DFT results

crystal, symmetry, case, expt., functional, remark, result
MnWFeB2, Cmmm, -, -, DFT-PBEsol, -, mean distance from W to its 6 nearest neighbours 2.309 Å
indium(III) antimonide-IV, Cmcm, "Fe incorporated on the In sublattice (Fe_In) (site 2 of 2), 1 out of 12", -, DFT-r2SCAN, "doubtful: the cells may differ in a second way, such as a distortion that only some of them made, so their differences needn't come from the stated change", substitution energy 1.61 eV
MgYHgIn, Imm2, -, -, PET-MAD-S 1.6 (machine-learned potential), -, volume 23.6 Å³ per atom
FeAlO4, I4_1md, -, -, DFT-PBEsol, not the ground state, energy of formation -1.89 eV per atom
IrPTe(001) surface, P2_13, film 12.0 angstroms in thickness, -, DFT-PBEsol, -, surface energy 1.32 J/m²
rhombohedral LaGaO3, R-3c, -, volume = 11.91 Å³/atom (diffraction), DFT (LDA), -, volume 11.5 Å³ per atom
WTiMo2S8, P3m1, -, -, GFN1-xTB (tight binding), doubtful: it relaxed to a cell whose proportions differ from the given one's by over 8%, density of states within about 0.4 eV of the Fermi level 0.280 states/eV per atom
Pd2CuSn, Pmmm, "neutral Sn-on-Cu antisite (next to 2 Cu, 6 Pd and 4 Sn), 32-atom cell", -, DFT-r2SCAN, -, density of states within about 0.4 eV of the Fermi level 0.453 states/eV per atom
yttrium selenide fluoride, P-6m2, "Zr incorporated on the Y sublattice (Zr_Y), 1 out of 8", -, HISS, doubtful, net spin moment of the cell 1 μB
CaMgAu4In2, R-3m, -, -, DFT-r2SCAN, -, volume 20.3 Å³ per atom
CuO, P42/mmc, "Ge substituting for O, 5% Ge", -, DFT-r2SCAN, -, lattice constant a 2.936 Å; lattice constant c 5.136 Å; mean distance from the doped site to its 4 nearest neighbours 2.273 Å; change in volume per atom 3.093 %
La2AuGe, -, "thin film exposing the (110) face, ca. 10 Å thick, in the ordered crystal's own setting", -, DFT-HSE06, -, computed band gap 0.00 eV